DFT results

Calculations on Cd5 Hg1 S5 Se1 (space group P3m1, No. 156) with PET-OMAD-S (machine-learned potential) (remark: without LO-TO splitting) yield a maximum zone-center phonon frequency (no LO-TO splitting) of 290 cm⁻¹.

Calculations on Pb2 S2 Se1 Zn1 (space group Cm, No. 8) with PET-MAD-S 1.6 (machine-learned potential) (remark: without LO-TO splitting) yield a maximum zone-center phonon frequency (no LO-TO splitting) of 297 cm⁻¹.

Experimentally, PbTiO3 (tetragonal perovskite, P4mm) has a highest zone-centre phonon of 626.8 cm⁻¹ (ceramic, 300 K, unpolarised Raman). With PET-OMat-S (machine-learned potential), we obtain for cubic PbTiO3 (space group Pm-3m) (remark: without LO-TO splitting) a maximum zone-center phonon frequency (no LO-TO splitting) of 462 cm⁻¹.

With PET-OMat-S+D3(BJ) (machine-learned potential), we obtain for ordered InAs0.75P0.25 (space group P-43m, No. 215) (remark: without LO-TO splitting) a maximum zone-center phonon frequency (no LO-TO splitting) of 294 cm⁻¹.

Calculations on Bi2 O2 Se1 (space group R-3m, No. 166) with PBE+D3 (remark: without LO-TO splitting) yield a maximum zone-center phonon frequency (no LO-TO splitting) of 317 cm⁻¹.

As measured, unstrained Mg1 O1 (rocksalt, Fm-3m) has a highest zone-centre phonon of 396 cm⁻¹ (single crystal, 300 K, infrared spectroscopic ellipsometry). Calculations on Mg1 O1 (-1.2% biaxial strain in the (111) plane) with PBE (remark: without LO-TO splitting) yield a maximum zone-center phonon frequency (no LO-TO splitting) of 392 cm⁻¹.

With MACE-MPA-0 (machine-learned potential), we obtain for Ca2 O6 Ru1 Ti1 (space group P4/mmm, No. 123) (remark: without LO-TO splitting) a maximum zone-center phonon frequency (no LO-TO splitting) of 780 cm⁻¹.

With LDA, we obtain for Cd1 Pb1 Se1 Te1 (space group R3m, No. 160) (-0.8% uniaxial strain along [0001]) (remark: without LO-TO splitting) a maximum zone-center phonon frequency (no LO-TO splitting) of 134 cm⁻¹.

With rev-vdW-DF2, we obtain for ordered ZrS0.5Se1.5 (space group P3m1, No. 156) (remark: without LO-TO splitting) a maximum zone-center phonon frequency (no LO-TO splitting) of 309 cm⁻¹.

With PET-MAD-S 1.6 (machine-learned potential), we obtain for nisbite (NiSb2) (remark: without LO-TO splitting) a maximum zone-center phonon frequency (no LO-TO splitting) of 238 cm⁻¹.

With PBE, we obtain for fluorite-type NiSi2 (remark: without LO-TO splitting) a maximum zone-center phonon frequency (no LO-TO splitting) of 312 cm⁻¹.

Calculations on Al1 Au1 O4 Zn1 (space group R3m, No. 160) with MACE-MPA-0 (machine-learned potential) (remark: without LO-TO splitting) yield a maximum zone-center phonon frequency (no LO-TO splitting) of 530 cm⁻¹.

With SevenNet-0 (machine-learned potential), we obtain for Cl1 La4 O4 P1 (space group C2/m, No. 12) (remark: without LO-TO splitting) a maximum zone-center phonon frequency (no LO-TO splitting) of 427 cm⁻¹.

With MACE-MPA-0 (machine-learned potential), we obtain for ordered Mg0.5Zn0.5Se (space group P3m1, No. 156) (-1% uniaxial strain along [1-100]) (remark: without LO-TO splitting) a maximum zone-center phonon frequency (no LO-TO splitting) of 274 cm⁻¹.

With EAM (force field), we obtain for Ag1 Al1 (space group P-6m2, No. 187) (remark: doubtful: it relaxed to a cell whose proportions differ from the given one's by over 8%; without LO-TO splitting) a maximum zone-center phonon frequency (no LO-TO splitting) of 247 cm⁻¹.

With PBE, we obtain for Ga2PAs (space group C2) (remark: without LO-TO splitting) a maximum zone-center phonon frequency (no LO-TO splitting) of 344 cm⁻¹.

Calculations on ordered Ta0.5Nb0.5C (space group P4/mmm, No. 123) (-0.75% uniaxial strain along [110]) with PBEsol (remark: without LO-TO splitting) yield a maximum zone-center phonon frequency (no LO-TO splitting) of 613 cm⁻¹.

With EAM (force field), we obtain for Cu5 Ni3 (space group P2/m, No. 10) (remark: without LO-TO splitting) a maximum zone-center phonon frequency (no LO-TO splitting) of 275 cm⁻¹.

With PBE, we obtain for Cs2 F1 I1 (space group R-3m, No. 166) (remark: without LO-TO splitting) a maximum zone-center phonon frequency (no LO-TO splitting) of 128 cm⁻¹.

As measured, Si0.5Ge0.5 (diamond-type random alloy, Fd-3m) has a highest zone-centre phonon of 490 cm⁻¹ (film, 300 K, Raman scattering). Calculations on wurtzite Si0.5Ge0.5 (-2.4% biaxial strain in the (0001) plane) with PET-OMat-S (machine-learned potential) (remark: without LO-TO splitting) yield a maximum zone-center phonon frequency (no LO-TO splitting) of 415 cm⁻¹.

With Stillinger-Weber (force field), we obtain for wurtzite CdSe (space group P6_3mc, No. 186) (remark: without LO-TO splitting) a maximum zone-center phonon frequency (no LO-TO splitting) of 260 cm⁻¹.

With PBE, we obtain for In2AlP2As (space group P3m1) (remark: without LO-TO splitting) a maximum zone-center phonon frequency (no LO-TO splitting) of 366 cm⁻¹.

With PBEsol, we obtain for ReO3-type WO3 (+0.8% uniaxial strain along [001]) (remark: without LO-TO splitting) a maximum zone-center phonon frequency (no LO-TO splitting) of 578 cm⁻¹.

Calculations on B2 NiAl (space group Pm-3m) (+1% biaxial strain in the (001) plane) with MACE-MPA-0 (machine-learned potential) (remark: without LO-TO splitting) yield a maximum zone-center phonon frequency (no LO-TO splitting) of 271 cm⁻¹.

Calculations on Hg (space group P6/mmm, No. 191) with PET-OMAD-S (machine-learned potential) (remark: doubtful: it relaxed to a cell whose proportions differ from the given one's by over 8%; without LO-TO splitting) yield a maximum zone-center phonon frequency (no LO-TO splitting) of 68 cm⁻¹.

With MACE-MPA-0 (machine-learned potential), we obtain for layered LiNbO2 (-0.5% biaxial strain in the (0001) plane) (remark: without LO-TO splitting) a maximum zone-center phonon frequency (no LO-TO splitting) of 543 cm⁻¹.

With PET-OMat-S (machine-learned potential), we obtain for B2 N1 P1 (space group P-4m2, No. 115) (-2.4% biaxial strain in the (001) plane) (remark: without LO-TO splitting) a maximum zone-center phonon frequency (no LO-TO splitting) of 913 cm⁻¹.

With PBEsol, we obtain for Ag1 Cl2 Cu1 (space group R-3m, No. 166) (remark: without LO-TO splitting) a maximum zone-center phonon frequency (no LO-TO splitting) of 218 cm⁻¹.

Calculations on RuCoSi4 (space group P4/mmm) with SevenNet-0 (machine-learned potential) (remark: without LO-TO splitting) yield a maximum zone-center phonon frequency (no LO-TO splitting) of 344 cm⁻¹.

With MACE-MPA-0 (machine-learned potential), we obtain for MgZnO2 (space group R-3m) (-1.5% biaxial strain in the (0001) plane, other dimensions held) (remark: without LO-TO splitting) a maximum zone-center phonon frequency (no LO-TO splitting) of 533 cm⁻¹.

Calculations on Ca4 O1 P2 (space group I4/mmm, No. 139) with PBE (remark: without LO-TO splitting) yield a maximum zone-center phonon frequency (no LO-TO splitting) of 442 cm⁻¹.

Calculations on C4 Pb1 Si3 (space group Cm, No. 8) with PBEsol (remark: without LO-TO splitting) yield a maximum zone-center phonon frequency (no LO-TO splitting) of 845 cm⁻¹.